[PBEsol] Ca2SnO4 (P2_1/c, No. 14): calculated smallest direct gap = 2.622 eV; vs experiment: Ca2SnO4 (Pbam): band gap 5.05 eV
[HSE06@PBE] SrAl2ZrO6 (P4/mmm, No. 123): calculated band gap = 3.6 eV
[GFN1-xTB (tight binding)] SC16 GaAs, at 2 gigapascals: lowest optical phonon at the zone centre (negative if imaginary) = 54.76 cm⁻¹
[PBE] Ga2AsSb (Pmc2_1, No. 26), +2% strain along [100], no Poisson relaxation: mean distance to the nearest neighbour = 2.560 Å, shortest distance from As to its first shell of neighbours = 2.503 Å, longest distance from As to its first shell of neighbours = 2.558 Å
[PBEsol] ferroelectric LiTaO3 (R3c, No. 161): static dielectric constant = 41; vs experiment: static permittivity 43.4 (corundum, single crystal, 298 K, free permittivity, approximate)
[PBEsol] Zr4Hf3N7 (C2/m, No. 12): volume = 12 Å³ per atom
[r²SCAN] low cristobalite (SiO2): energy relative to the P3221 structure = 6.72 meV/atom
[PBE] C15 CaNi2 (Fd-3m, No. 227), at 1.5 gigapascals: lattice constant a = 7.166 Å, density = 5.684 g/cm³, mean distance to the nearest neighbour = 2.679 Å, mean distance from the Ni site to its 6 nearest neighbours = 2.534 Å; vs experiment: CaNi2 (cubic Laves phase, Fd-3m) at ambient pressure: a = 7.251 Å (powder, X-ray diffraction)
[LDA] ScInAl2N4 (I-4, No. 82): volume = 12 Å³ per atom
[GLLB-SC] BiSbSe3, two-dimensional (2D) nanosheet, +2.4% equibiaxial in-plane strain: calculated smallest direct gap = 1.229 eV
[PBEsol] CuRh2N2Cl2 (R3m, No. 160), +0.75% isotropic strain within the (11-20) plane: volume = 14 Å³ per atom
[PBE0@PBE] GaSe, sheet, +0.75% biaxial strain in its plane: electron affinity = 3.3 eV
[SevenNet-l3i5 (machine-learned potential)] NiZnSn2 (P-3m1, No. 164), -1% isotropic strain within the (0001) plane: lowest optical phonon at the zone centre (negative if imaginary) = 95.31 cm⁻¹
[r2SCAN+rVV10] PbZnS2 (R-3m, No. 166): calculated band gap = 0.3 eV
[PET-OMat-S (machine-learned potential)] ScInN2 (P-3m1, No. 164): bulk modulus = 177 GPa
[PBE] Ba2BiTaO6 (R-3, No. 148) (remark: doubtful: it includes the strain energy of another functional's geometry): energy relative to the Fm-3m structure = -14.17 meV/atom
[TASK] corundum-type Ga2O3, +1% isotropic strain within the (0001) plane: calculated smallest direct gap = 3.887 eV; vs experiment: unstrained Ga2O3 (α (corundum), R-3c): smallest direct gap 5.3 eV
[r²SCAN] SnSb2Se2Te2, two-dimensional (2D) nanosheet, uniaxial strain ε_xx = +0.8%, x ∥ shortest lattice vector: energy relative to the unstrained cell = 0.332 meV/atom, uniaxial stress, positive in tension = 0.631 N/m
[PBEsol] 8H-SiC: lattice constant a = 3.079 Å, lattice constant c = 20.14 Å, density = 3.221 g/cm³, mean distance to the nearest neighbour = 1.886 Å; vs experiment: a = 3.078, c = 20.108 Å (8H); SiC (mixed 4H and 6H, P63mc): density 3.21 g/cm³ (ceramic, sintered with 1.5 wt% C added, about 0.6 wt% O in powder)
[PBE] CaZrPd4As2 (R-3m), at 2 GPa: density of states within about 0.2 eV of the Fermi level = 0.146 states/eV per atom
[PBEsol] VHI (P6_3/mmc, No. 194) (remark: doubtful: it includes the strain energy of another functional's geometry): formation energy = 0.0 eV per atom
[PBE+D3(BJ)] TaPtS4 (C2/m), at 4 GPa: lattice constant a = 11.98 Å, lattice constant b = 3.444 Å, lattice constant c = 5.874 Å, density = 7.913 g/cm³, mean distance to the nearest neighbour = 2.414 Å, mean distance from the S site to its 3 nearest neighbours = 2.431 Å
[PET-MAD-S 1.6 (machine-learned potential)] Mg4GaSb (R-3m, No. 166) (remark: without LO-TO splitting): highest zone-center phonon = 267 cm⁻¹
[PBEsol] ScAl3N4 (P3m1, No. 156), at 16 gigapascals: lattice constant a = 3.126 Å, lattice constant c = 9.949 Å, density = 3.588 g/cm³, mean distance to the nearest neighbour = 1.872 Å, shortest distance from Al to its first shell of neighbours = 1.844 Å, longest distance from Al to its first shell of neighbours = 1.880 Å
[PET-OMat-S (machine-learned potential)] Sr2Fe2OS2F2 (I4/mmm, No. 139), uniaxial strain ∥ [100]: -1%: volume = 17 Å³ per atom; vs experiment: unstrained Sr2Fe2OS2F2 (I4/mmm): volume 16.32 Å³/atom (293 K, diffraction)
[LDA] Ni2NBr (P3m1, No. 156): lowest optical phonon at the zone centre (negative if imaginary) = 45.34 cm⁻¹
[MS2] L12 Ni3Ge: mean Fermi velocity = 1.764 10⁵ m/s
[PBE] Hf2ZrV (Imm2), +0.5% biaxial strain in the (001) plane: magnetic moment = 0.5 μB per atom
[HSE06] BaSrTi2O6 (Amm2, No. 38), biaxially strained by +3% in the (001) plane, cell otherwise fixed: calculated smallest direct gap = 3.816 eV; vs experiment: BaSrTi2O6 (alloy, Pm-3m): smallest direct gap 3.96 eV (film, optical transmittance)
[MACE-MPA-0+D3(BJ) (machine-learned potential)] Y3NbO7 (Cmcm): volume = 13 Å³ per atom
[PW91] ZrAl3-type MnPd3, ferromagnetic: calculated band gap = 0.0 eV
[PBE] TlIn (P4/mmm, No. 123): density = 9.154 g/cm³, mean distance to the nearest neighbour = 3.369 Å